Simulation summary

Compound & Space group & experiment & Method & Result \\
\hline
Zn5Se4S & R3m & - & r2SCAN+rVV10 & average volume per atom 21.9 Å3/atom \\
BaLa2Te4 & Pnma & - & r²SCAN & average volume per atom 38.4 Å3/atom \\
Ba$_{3}$Hf$_{2}$Se$_{7}$ & #139 & - & r²SCAN & bulk modulus B 56 GPa \\
Sc3Ag & Imma & - & r²SCAN & DFT-r2SCAN H$_{2}$O adsorption energy -1.07 eV; DFT-r2SCAN NH$_{3}$ adsorption energy -1.14 eV; H$_{2}$O adsorption energy minus NH$_{3}$ adsorption energy with the r2SCAN meta-GGA functional 0.073 eV \\
monoclinic Cu$_{2}$GeS$_{3}$ & - & band gap = 1.59 eV (exciton photoluminescence) & DD-r2SCANH with spin-orbit coupling & calculated E$_{g}$ 0.95 eV \\
BaIn$_{2}$(011) surface & #74 & - & r²SCAN & E$_{surf}$ 0.48 J m-2 \\
CaPd2Ag & I4/mmm & - & r²SCAN & bulk modulus B 95 GPa \\
Y5CuTe4 & I4/m & - & r²SCAN & formation energy -1.29 eV atom⁻¹ \\